Calculated properties

SnSi5Ge6 (C2, no. 5) (+1% uniaxial strain along [010]) was studied in AM05, where its theoretical bandgap equals 0.42 eV.

Pt2Si (platinum silicide) (P-62m, no. 189) (+2.4% biaxial strain in the (0001) plane) was studied in WC, where its density of states N(E) averaged over approximately E_F ± 0.2 eV equals 0.193 states/eV per atom.

Within PBEsol, intermetallic MnFePtNi5 (P4/mmm, no. 123) is found to have a length of lattice vector a of 3.587 Å, a length of lattice vector c of 7.082 Å, a calculated density of 10.92 g/cm3 and a ⟨d_NN⟩ of 2.474 Å.

Hf2SnPtS8 (P2/m) (-1.6% uniaxial strain along [100]) was studied in PBE+D3(BJ), where its V/N equals 20.8 A^3/atom.

Within PET-MAD-S 1.6 (machine-learned potential), Li4GeCS6 (Cm, no. 8) is found to have an enthalpy of formation of -0.78 eV/atom.

intermetallic RuRh (R-3m, no. 166) (-2.25% biaxial strain in the (11-20) plane) was studied in r2SCAN (remark: doubtful: the average over energy may be far from the value at the Fermi level itself, and can even change the other way), where its density of states N(E) averaged over approximately E_F ± 0.2 eV equals 0.970 states/eV per atom.

SrCa2P2O8 (R-3m, no. 166) (+1.2% uniaxial strain along [0001]) was studied in r2SCAN, where its E_strained − E_unstrained equals 0.848 meV/atom and its uniaxial stress (+ tensile, − compressive) equals 2.210 GPa.

TiSiO4 (Cmmm, no. 65) was studied in SevenNet-l3i5+D3(BJ) (machine-learned potential), where its enthalpy of formation equals -2.85 eV/atom.

Within GFN1-xTB (tight binding), NbSi5C6 (P3m1, no. 156) is found to have a V/N of 11.7 A^3/atom.

Within r2SCAN, NaAuSe (P63/mmc) (remark: without LO-TO splitting) is found to have an ω_max(Γ) of 152 cm⁻¹.

Within PBE, intermetallic CoCuSn2 (P-3m1, no. 164) is found to have a V/N of 18.6 A^3/atom.

intermetallic HfMoNi (Imma, no. 74) (-1% biaxial strain in the (001) plane) was studied in PBEsol, where its length of lattice vector a equals 4.889 Å, its lattice constant b equals 4.983 Å, its length of lattice vector c equals 7.567 Å, its calculated density equals 12.00 g/cm3, its ⟨d_NN⟩ equals 2.609 Å and its minimum first-shell distance around Mo equals 2.444 Å.

Hf3SnO8 (Pmm2) was studied in r2SCAN (remark: doubtful: it includes the strain energy of another functional's geometry), where its enthalpy of formation equals -3.34 eV/atom.

A sheet of MoS2 (molybdenum sulfide) was studied in HSE06@PBE (remark: doubtful: the step to a band edge, which was taken from another method's bands, may not hold here), where its theoretical bandgap equals 2.47 eV.

Ta2MoO8 (tantalum molybdenum oxide) (Cmmm, no. 65) was studied in PBE, where its length of lattice vector a equals 3.828 Å, its lattice constant b equals 20.89 Å, its length of lattice vector c equals 3.873 Å, its calculated density equals 6.282 g/cm3 and its ⟨d_NN⟩ equals 1.934 Å.

Within PBEsol, La2RuAlO6 (lanthanum ruthenium aluminum oxide) (P4/mmm, no. 123) (at 7.5 GPa) is found to have a length of lattice vector a of 3.812 Å, a length of lattice vector c of 7.606 Å, a calculated density of 7.542 g/cm3, a ⟨d_NN⟩ of 2.034 Å, a minimum first-shell distance around La of 2.676 Å and a longest La–neighbour distance in the first coordination sphere of 2.708 Å.

VRuSi (vanadium ruthenium silicide) (P31m, no. 157) was studied in PBEsol, where its enthalpy of formation equals -0.50 eV/atom.

Within PBE, RbFeTe2 (rubidium iron telluride) (C2/c, no. 15) is found to have a Rb-site bond length averaged over the 8 nearest neighbours of 3.844 Å.

ordered ZnS0.25Se0.75 (R3m, no. 160) was studied in LDA+U, where its V/N equals 21.0 A^3/atom.

V2WTa (Fm-3m) was studied in PBE, where its lowest ω_opt(Γ) (< 0 if imaginary) equals 145.9 cm⁻¹.

Within r2SCAN, GeSc2SeTe3 (Imm2, no. 44) (+1.6% uniaxial strain along [010]) is found to have a length of lattice vector a of 5.763 Å, a lattice constant b of 5.911 Å, a length of lattice vector c of 11.70 Å, a calculated density of 5.200 g/cm3 and a ⟨d_NN⟩ of 2.785 Å.

A sheet of ordered Hf0.5Ti0.5S2 (+3% biaxial strain in its plane) was studied in vdW-DF-cx, where its IP equals 6.22 eV.

zinc-blende InAs (F-43m) (+1% biaxial strain in the (110) plane) was studied in GFN1-xTB (tight binding), where its lowest ω_opt(Γ) (< 0 if imaginary) equals 223.1 cm⁻¹.

MnPS3 (C2/m, no. 12) (+1.5% uniaxial strain along [010]) was studied in PBE0, where its theoretical smallest direct gap equals 3.759 eV and its highest spin magnetic moment among all atomic sites equals 4.427 Bohr magnetons. As measured, unstrained MnPS3 (monoclinic layered, antiferromagnetic, C2/m) has an ordered moment of 4.43 μB (for Mn, neutron powder diffraction). As measured, unstrained MnPS3 (monoclinic, C2/m) has a band gap of 3.0 eV.

Within LAK, PbVCSn (Pmm2, no. 25) is found to have a density of states N(E) averaged over approximately E_F ± 0.2 eV of 0.485 states/eV per atom and an average Fermi velocity of 3.316 10⁵ m/s.

Within PBE+SOC, a sheet of BiSbSTe2 (+1% biaxial strain in its plane) is found to have a theoretical smallest direct gap of 0.595 eV.

A sheet of GeSb2Se4 (+1% uniaxial strain in its plane, at right angles to a shortest lattice vector) was studied in LDA (remark: doubtful), where its electron affinity (EA) equals 4.87 eV.

L10 NiPt (P4/mmm) was studied in PBE, where its density of states N(E) averaged over approximately E_F ± 0.2 eV equals 1.477 states/eV per atom, its average Fermi velocity equals 3.224 10⁵ m/s, its spin polarization near the Fermi level equals -55.07 %, its highest spin magnetic moment among all atomic sites equals 0.737 Bohr magnetons, its direction-averaged ω_p equals 6.931 eV and its unscreened plasma energy in the basal plane equals 7.070 eV. Experiment gives Ni0.5Pt0.5 (alloy, Fm-3m) an ordered moment of 0.28 μB (for Ni, magnetic diffuse neutron scattering).

intermetallic WPtPd (Imm2, no. 44) (-1.2% biaxial strain in the (001) plane) was studied in PBE, where its density of states N(E) averaged over approximately E_F ± 0.2 eV equals 0.555 states/eV per atom and its average Fermi velocity equals 5.136 10⁵ m/s.

Within HSE06@PBE, Ga4Te2SeS (P3m1) is found to have a theoretical bandgap of 0.61 eV.

Within PET-MAD-S 1.6 (machine-learned potential), intermetallic BaLaAu10 (Pmmm, no. 47) is found to have an enthalpy of formation of -0.41 eV/atom.

ordered W0.5Mo1.5IrPt (Pmm2, no. 25) was studied in PET-OMAD-S (machine-learned potential), where its enthalpy of formation equals -0.33 eV/atom.